First-principles data

Q: What does r²SCAN, for the best-conducting or the mean polarisation give for Ta$_{3}$KS$_{6}$ (P$\bar{6}$2m)?
A: The photon energy for an interband contribution of 1 to the imaginary permittivity (light polarized along the best-conducting direction or polarization-averaged) is 2.45 eV and the first plasmon energy E$_{p}$ (best-conducting or mean polarisation) is 1.11 eV.

Task: estimate the r2SCAN result for CdAu2O4 (I41/a).
Answer: incompressibility 123 GPa

Task: estimate the r2SCAN result for InNaO$_{2}$ (R$\bar{3}$m).
Answer: pressure coefficient of the mean refractive index -1.79 10⁻³ per GPa, maximum stress-optic coefficient 3.59 per TPa, maximum M$_{2}$ (longitudinal acoustic mode) 1.65 10⁻¹⁵ s³/kg and largest Brillouin scattering figure of merit n⁷p²/ρv 30.2 10⁻⁹ m² s/kg

Task: estimate the HSE06 result for BiBO$_{3}$ (P2$_{1}$/c).
Answer: electronic part of the relative permittivity (ε$_{el}$) 3.95, lowest optical phonon frequency ω$_{opt}$(Γ) 50 1/cm and highest phonon frequency at Γ with the non-analytical term correction 1372 1/cm

Q: What does r2SCAN give for CuPtY$_{2}$ (Fm$\bar{3}$m)?
A: The E$_{f}$ is -0.78 eV per atom.

Q: What does r2SCAN give for Li2CN2 (I4/mmm) (remark: without LO-TO splitting)?
A: The highest-frequency Γ mode without LO–TO splitting is 2058 1/cm.
In the lab, it shows a highest zone-centre phonon of 2035 cm⁻¹ (powder, diffuse-reflectance FTIR).

Q: What does r²SCAN+rVV10 give for TlBaSe2 (I-42m)?
A: The ρ is 6.94 g/cm3, the signed distance to the hull of all other phases (positive above) is 24 meV atom⁻¹ and the atomization energy per atom is 3.85 eV per atom.

Task: estimate the HSE06 result for CaLiSb (Pnma).
Answer: theoretical direct gap E$_{g}$^dir 1.22 eV

Q: What does r2SCAN give for defect wurtzite C$_{2}$HN$_{3}$?
A: The volume is 5.8 Å³ per atom.

Q: What does r2SCAN give for AlInCa (Pnma)?
A: The ρ is 4.07 g/cm3, the signed distance to the hull of all other phases (positive above) is 52 meV atom⁻¹, the atomization energy per atom is 3.12 eV per atom and the total density of states (TDOS) at E$_{F}$ is 0.30 per eV per atom.

Q: What does r2SCAN give for Sr$_{8}$H$_{8}$I$_{5}$Br$_{3}$ (Pm)?
A: The E$_{f}$ is -1.45 eV per atom.

Task: estimate the r2SCAN result for Au$_{3}$Li (I4/mmm).
Answer: volume 16.4 Å³ per atom
Experiment gives Au3Li (Pm-3m) a volume of 15.68 Å³/atom (diffraction).

Task: estimate the HSE06 result for Na4HgP2 (R-3m).
Answer: E$_{f}$ -0.42 eV per atom

Q: What does r²SCAN+rVV10 give for InS (Pnma)?
A: The volume is 25.9 Å³ per atom.
In the lab, InS (Pnnm) shows a volume of 23.29 Å³/atom (diffraction).

Q: What does r2SCAN give for PdSr$_{2}$ (I4/mmm)?
A: The r2SCAN resistivity of a square wire of width 8 nm at 300 K is 28.8 μΩ·cm.

Q: What does r²SCAN+rVV10 give for SrSbH (P4/nmm)?
A: The E$_{f}$ is -0.68 eV per atom.

Task: estimate the PBEsol result for W$_{2}$TiB$_{4}$ (Immm) (wavelength: 633, thickness: 10).
Answer: E$_{p}$,mid/E$_{p}$,max of the three principal plasma energies 1, reflectivity at 633 nm 57 %, LSPR quality factor −ε′/ε″ (λ = 633 nm) 0.20, lightness in CIE L*a*b* colour space 78, red–green coordinate a* 2 and CIE b* 4

Task: estimate the r2SCAN result for PtPdMg$_{6}$ (P$\bar{6}$m2).
Answer: volume 19.2 Å³ per atom

Q: What does PBEsol give for MoZrC$_{2}$ (P6$_{3}$/mmc)?
A: The αK_T (PBEsol, 300 K) is 3.91 MPa/K.

Task: estimate the r2SCAN result for monoclinic AlGaO$_{3}$ (C2/m).
Answer: low-frequency dielectric constant 9.6

Task: estimate the r²SCAN, averaged at 300 K result for BiNaRb$_{2}$F$_{6}$ (Fm$\bar{3}$m).
Answer: average hole effective mass 6.45 m0

Q: What does r2SCAN give for Tl$_{2}$Sb (P$\bar{6}$2m)?
A: The E$_{f}$ is -0.01 eV per atom.

Q: What does phonons alone in PBEsol, at 300 K give for NbH (I$\bar{4}$m2)?
A: The electron mean free path λ (300 K) is 13.3 nm.

Task: estimate the anisotropic Eliashberg theory in PBEsol result for BeYSi (P6$_{3}$/mmc).
Answer: T$_{c}$ (aniso. Eliashberg) 0.0 K